First-principles data

tetragonal Ni9LaSi4 (space group I4/mcm, No. 140) | GGA-PBE | mean atomic volume: 12.6 Å^3/atom; vs expt.: volume = 12.71 Å³/atom (diffraction)
cubic tin ditelluride (space group Fd-3m, No. 227) | PBEsol+SOC (remark: doubtful: it includes the strain energy of another functional's geometry) | enthalpy of formation: -0.10 eV atom⁻¹
hexagonal AuLaGe (space group P6_3mc, No. 186) | GGA-PBEsol | enthalpy of formation: -0.91 eV atom⁻¹
orthorhombic Nb8C3N5 (space group Amm2, No. 38), +0.75% uniaxial strain along [010] | AM05 | D(E) averaged from about 0.4 eV below to about 0.4 eV above EF: 0.427 states/eV per atom
tetragonal Al6CuAg (space group P4/mmm, No. 123), +1.6% biaxial strain in the (001) plane | PBE+D3(BJ) | D(E) averaged from about 0.2 eV below to about 0.2 eV above EF: 0.375 states/eV per atom
trigonal LiCsSO (space group P3m1, No. 156) | r²SCAN (remark: doubtful) | mh* (harmonic average over directions): 5.530 m_e
trigonal AgKB2H8 (space group P3m1, No. 156) | GGA-PBE | theoretical Eg: 3.21 eV
orthorhombic SnHfO4 (space group Pmmm, No. 47) | GGA-PBEsol | CBM effective mass: 0.31 m_e
tetragonal ordered Fe2Sb0.5As0.5 (space group P4mm, No. 99), -1.2% biaxial strain in the (110) plane | GGA-PBEsol | D(E) averaged from about 0.2 eV below to about 0.2 eV above EF: 0.932 states/eV per atom | electron spin polarization in an energy window around EF: -50.16 % | maximum spin magnetic moment on a single atom: 2.454 μ_B | strain energy: 3.413 meV/atom | half-trace of the in-plane stress tensor (compression negative): -3.296 GPa
molybdenum diselenide, freestanding sheet | r2SCAN+rVV10+SOC (remark: without LO-TO splitting) | highest phonon wavenumber at q = 0 (without LO–TO splitting): 356 1/cm
rhombohedral ZnCoTe2 (space group R3m, No. 160), +1.5% uniaxial strain along [1-100] | GGA-PBEsol | D(E) averaged from about 0.2 eV below to about 0.2 eV above EF: 0.685 states/eV per atom | Fermi velocity averaged over the Fermi surface: 3.475 10⁵ m/s | electron spin polarization in an energy window around EF: -11.50 % | maximum spin magnetic moment on a single atom: 1.289 μ_B | strain energy: 0.812 meV/atom | longitudinal stress in uniaxial tension (+) or compression (−): 0.775 GPa
orthorhombic mercury(I) tellurite (space group Pma2, No. 28), at 1.5 GPa | PBE+D3(BJ) | theoretical Eg: 1.52 eV